Simulation summary

Q: What does GW (G0W0 from PBEsol) give for rhombohedral lithium silver chloride Li4AgCl5 [R3m, no. 160] (+1% uniaxial strain along [1-100])?
A: The calculated direct band gap is 4.916 eV.

Task: estimate the HSE12 result for CsMgSb [P4/nmm].
Answer: calculated direct band gap 1.605 eV

Task: estimate the HSE06 result for orthorhombic B2NP [Pmc21, no. 26] (-1.2% biaxial strain in the (100) plane).
Answer: calculated direct band gap 1.832 eV

Q: What does B1WC give for monoclinic NbOClBr2 [C2, no. 5] (-2.4% uniaxial strain along [100])?
A: The calculated direct band gap is 3.154 eV.

In the lab, unstrained Ga0.5In0.5P (CuPt-ordered, R3m) shows a band gap of 1.85 eV (298 K, ordered alloy, smallest gap observed).
Q: What does PBEsol+D3(BJ) give for CuPt-ordered GaInP2 (+2% biaxial strain in the (10-10) plane)?
A: The calculated direct band gap is 0.415 eV.

Q: What does SCAN0 give for SeF4 [P21] (at 2 GPa)?
A: The calculated direct band gap is 6.803 eV.

Q: What does HSE06 give for RbMg4As3 [P4/mmm]?
A: The calculated direct band gap is 1.955 eV and the harmonic mean of the directional hole effective masses is 0.707 m_e.

Q: What does r2SCAN+D4 give for tetragonal In4As2PSb [I-4, no. 82] (-1% biaxial strain in the (001) plane)?
A: The calculated direct band gap is 0.233 eV.

Task: estimate the PBEsol result for Zn2GeSiN4 [Pm] (on the lattice of Zn2SnSiN4).
Answer: calculated direct band gap 0.282 eV

Task: estimate the B1WC result for trigonal barium zirconium lead oxide Ba3Zr2PbO9 [P-3m1, no. 164] (-2.25% biaxial strain in the (0001) plane, other dimensions held).
Answer: calculated direct band gap 5.078 eV

Task: estimate the HISS+SOC result for tetragonal tin mercury zinc telluride SnHg2ZnTe4 [P-4m2, no. 115].
Answer: calculated direct band gap 1.050 eV and harmonic mean of the directional hole effective masses 0.558 m_e

Task: estimate the GW (G0W0 from PBE) result for trigonal Ga2Tl2S3Te [P3m1, no. 156] (at 0.5 GPa).
Answer: calculated direct band gap 0.358 eV

Q: What does DD-r2SCANH give for rhombohedral magnesium mercury sulfide MgHgS2 [R3m, no. 160]?
A: The calculated direct band gap is 1.964 eV.

Task: estimate the HSE06 result for spinel TiS2.
Answer: calculated direct band gap 0.235 eV

Task: estimate the SCAN+rVV10 result for triclinic aluminum gallium oxide Al3GaO4 [P1, no. 1] (+1.2% uniaxial strain along [001]).
Answer: calculated direct band gap 3.034 eV

Q: What does optB88-vdW give for orthorhombic BiSbIn2O6 [Pmn21, no. 31] (+1% uniaxial strain along [001])?
A: The calculated direct band gap is 1.928 eV.

Task: estimate the B1WC result for BaLuF5 [P4/mmm].
Answer: calculated direct band gap 8.381 eV

Task: estimate the HSE06+D3(BJ) result for trigonal Sn2ZrS3Se3 [P3m1, no. 156] (-0.75% uniaxial strain along [11-20]).
Answer: calculated direct band gap 1.814 eV, strain energy 0.508 meV per atom and uniaxial tensile stress (negative in compression) -0.952 GPa

In the lab, GaP (phase not stated) shows a smallest direct gap of 2.77 eV (4 K).
Q: What does HSEsol give for cubic gallium phosphide GaP [Pa-3, no. 205]?
A: The calculated direct band gap is 0.806 eV.

Q: What does HISS give for tetragonal zircon BiVO4 [I41/amd] (+2.25% biaxial strain in the (001) plane, other dimensions held)?
A: The calculated direct band gap is 4.682 eV, the strain energy is 10.64 meV per atom and the mean in-plane stress (negative in compression) is 4.976 GPa.

Q: What does SG4 give for rhombohedral calcium aluminum zirconium oxide CaAl2ZrO6 [R3, no. 146]?
A: The calculated direct band gap is 4.454 eV.

Task: estimate the optB86b-vdW result for monoclinic N2SeS2O2 [C2/c, no. 15] (at 0.5 GPa).
Answer: calculated direct band gap 1.472 eV

Task: estimate the LDA+SOC result for AlB2As3 [I-4m2] (at 10 GPa).
Answer: calculated direct band gap 0.429 eV

In experiments on GaAgSSe (alloy, I-42d), the band gap is 2.33 eV (nanostructure, UV-vis absorption edge extrapolation).
Q: What does HISS give for orthorhombic GaAgSSe [I212121, no. 24]?
A: The calculated direct band gap is 2.436 eV.

Task: estimate the DD-r2SCANH result for orthorhombic LuGeNO2 [Imma, no. 74].
Answer: calculated direct band gap 3.244 eV

Q: What does QSGW give for YAlN2 [P3m1] (+1.5% uniaxial strain along [1-100])?
A: The calculated direct band gap is 4.087 eV.

Q: What does mTASK give for trigonal Sn3S2Se4 [P-3m1, no. 164] (+4.5% biaxial strain in the (0001) plane)?
A: The calculated direct band gap is 1.611 eV.

Experimentally, LaCuOSe (P4/nmm) has a band gap of 2.8 eV (direct).
Q: What does MS0 give for LaCuOSe [P4/nmm]?
A: The calculated direct band gap is 1.778 eV.

Task: estimate the HISS result for α-KrF2 [I4/mmm] (at 4 GPa).
Answer: calculated direct band gap 6.313 eV

Task: estimate the B1WC result for orthorhombic Al4P3Sb [Amm2, no. 38] (+1% uniaxial strain along [100]).
Answer: calculated direct band gap 1.306 eV

Q: What does rVV10 give for monoclinic C2F4 [P21/c, no. 14] (at 2 GPa)?
A: The calculated direct band gap is 4.853 eV.

Q: What does HISS give for LiSbS [C2/m] (at 3 GPa) (remark: doubtful)?
A: The calculated direct band gap is 0.912 eV.